First-principles data

With DFT (r2SCAN), we obtain for KTiF5 [Immm] (remark: without LO-TO splitting) an ω_max(Γ) of 649 cm-1.
Calculations on B₄As₃P [P4̄3m] with DFT (r2SCAN) yield a lattice thermal conductivity (κ_xx + κ_yy + κ_zz)/3 at 300 K of 389.9 W/(m K) and an average lattice thermal conductivity of the isotopically pure crystal at 300 K of 412.6 W/(m K).
With HISS, we obtain for Ba2MgInZn2Ga4 [C222] an atomic volume of 23.8 Å^3/atom.
Calculations on HgAu₂GeTe₄ [I4̄2m] with vdW-DF (remark: without LO-TO splitting) yield an ω_max(Γ) of 184 cm-1.
Calculations on LaZn3Si [P4mm] with DFT-PBEsol yield a second-order elastic constant C33 of 151.6 GPa, a second-order elastic constant C44 of 74.37 GPa, a direction-averaged Drude plasma frequency of 4.179 eV, a basal-plane Drude plasma energy ħω_p of 4.146 eV, an intraband plasma frequency ω_p (E ∥ c) of 4.245 eV and a directionally averaged resistivity–mean free path product of 18.46 10⁻¹⁶ Ω m².
With DFT (LDA), we obtain for Ga2SbBi [I-42d] an atomic volume of 29.1 Å^3/atom.
Calculations on ScIn₂YN₄ [Pm] with PET-OMAD-S (machine-learned potential) yield an atomic volume of 15.6 Å^3/atom.
With MACE-MPA-0 (machine-learned potential), we obtain for Zr6CO2 [P-31m] a wavenumber of the lowest-lying optical phonon at the Brillouin zone centre (negative if imaginary) of 106.9 cm-1.
Calculations on TiCu3 [Pmmn] (-3% uniaxial strain along [010]) with DFT-PBEsol yield a wavenumber of the lowest-lying optical phonon at the Brillouin zone centre (negative if imaginary) of 112.8 cm-1.
With HSE06+D3(BJ), we obtain for As₄Se₅ [P2₁/m] (under 6 GPa) (remark: without LO-TO splitting) an ω_max(Γ) of 286 cm-1.
Calculations on Nb₂Ta₃TiN₆ [R32] with BEEF-vdW yield an atomic volume of 10.6 Å^3/atom.
Calculations on ZrTi2Ni3Si3 [P3m1] (+3% biaxial strain in the (0001) plane, other dimensions held) with TASK yield a calculated band gap of 0.80 eV.
With DFT-PBEsol, we obtain for ordered Sc₀.₅In₀.₅N [R3̄m] an electron effective mass of 0.41 m₀.
Experimentally, Al2Se3 (Cc) has a volume of 24.63 Å³/atom (diffraction). Calculations on Al₂Se₃ [Imm2] with DFT (r2SCAN) yield an atomic volume of 25.3 Å^3/atom.
Calculations on In₂Al₅As₄Bi₃ [R3m] ([11̄00] axis strained uniaxially by -1.6%) with DFT-PBEsol (remark: without LO-TO splitting) yield an ω_max(Γ) of 349 cm-1.
With MACE-MPA-0 (machine-learned potential), we obtain for In₂Zn₂MgO₆ [R3m] ((112̄0) in-plane biaxial strain of +2%) an atomic volume of 13.5 Å^3/atom.